1. Ga3Te2Se2 [C2/m]: r²SCAN+rVV10 formation energy -0.35 eV/atom
2. A15 SnV₃: HSE lowest optical phonon at the zone centre (negative if imaginary) 92.81 cm⁻¹
3. C₆H₈N₁₀O₁₀ [No. 2]: rVV10 mean electron effective mass 4.06 m_e
4. cubic Heusler GaMn₃, at 6 GPa: r²SCAN density of states within about 0.2 eV of the Fermi level 0.463 states/eV per atom, mean Fermi velocity 2.901 10⁵ m/s, largest spin moment on one atom 3.606 μB; vs measured: GaMn3 (I4/mmm) at ambient pressure: ordered moment 2 μB (powder, for Mn, neutron diffraction)
5. AlGaIn₂N₄ [No. 156]: B3PW91 computed band gap 1.85 eV
6. BiGaCo₂Nb₂ [No. 122]: GGA-PBEsol hole mass (harmonic mean over directions) 0.681 m_e
7. TlCsSe [No. 129]: GGA-PBEsol (remark: without LO-TO splitting) highest zone-center phonon frequency 109 cm-1
8. Fe₃Ti₃CN₅ [No. 156]: PET-OMat-S (machine-learned potential) lowest optical phonon at the zone centre (negative if imaginary) -82.76 cm⁻¹
9. YPt2Si [P63/mmc]: PET-OMat-S (machine-learned potential) volume 18.4 Å³/atom
10. C4H10Br2CuN10 [P-1], at 2 GPa: r²SCAN+rVV10 net magnetic moment 0.04 μB/atom
11. CrNb₂Ta₃C₆ [No. 156], -1.5% uniaxial strain along [1-100]: GGA-PBEsol computed band gap 0.00 eV
12. Pb₇SiC₄ [No. 156], at 2 GPa: HSE density of states within about 0.4 eV of the Fermi level 0.255 states/eV per atom
13. CrMoB2 [Amm2]: LDA density of states within about 0.2 eV of the Fermi level 0.607 states/eV per atom, mean Fermi velocity 3.984 10⁵ m/s
14. Ti₂PtCoSi₄ [No. 6]: r²SCAN mean distance from the Ti site to its 10 nearest neighbours 2.743 Å
15. Mo2TaSe2Te4 [P3m1]: LDA density of states within about 0.2 eV of the Fermi level 0.485 states/eV per atom
16. CdPbSe₂ [No. 26]: HSE formation energy -0.59 eV/atom